Computed values

Experimentally, SnS1.25Se0.75 (alloy, P-3m1) has an optical gap of 1.71 eV (300 K, piezoreflectance). At the HSEsol level, Sn4S5Se3 [Pm] (Pm ordering, 54% unlike pairs) shows a theoretical Eg (direct) of 1.428 eV.

According to PBE, tetragonal PbTiO3 [P4mm] has a theoretical Eg (direct) of 2.891 eV.

According to PBE0@PBE, HgZnS2 [Cm] (biaxial ε∥ = -1.5%, (010) plane) has a theoretical Eg (direct) of 2.244 eV.

At the HSE06@PBE level, LiZnAlF6 [P312] shows a theoretical Eg (direct) of 8.575 eV.

According to HSE06, HfTiO4 [P-4m2] (at 6 GPa) has a theoretical Eg (direct) of 3.977 eV.

At the GW (G₀W₀@PBE) level, NaLiS2 [P3m1] (-0.75% biaxial strain in the (0001) plane) shows a theoretical Eg (direct) of 2.678 eV.

According to LDA, GeSi7 [I-42m] (-1.5% biaxial strain in the (001) plane, other dimensions held) has a theoretical Eg (direct) of 0.593 eV.

According to HSE06@PBE, GaAl2As3 [I-4m2] has a theoretical Eg (direct) of 2.010 eV.

According to PBE0@PBE, Ga3AlSb4 [Amm2] (uniaxially strained by -1% along [010]) has a theoretical Eg (direct) of 1.633 eV.

In the lab, BAs (F-43m) shows a smallest direct gap of 4.12 eV (298 K, ellipsometry). At the LDA level, cubic BAs shows a theoretical Eg (direct) of 3.255 eV.

At the PBE0 level, CdZnS2 [P3m1] shows a theoretical Eg (direct) of 3.201 eV.

According to r²SCAN, Cd2SSe [C2/m] (biaxial ε∥ = +1.5%, (100) plane) has a theoretical Eg (direct) of 0.879 eV.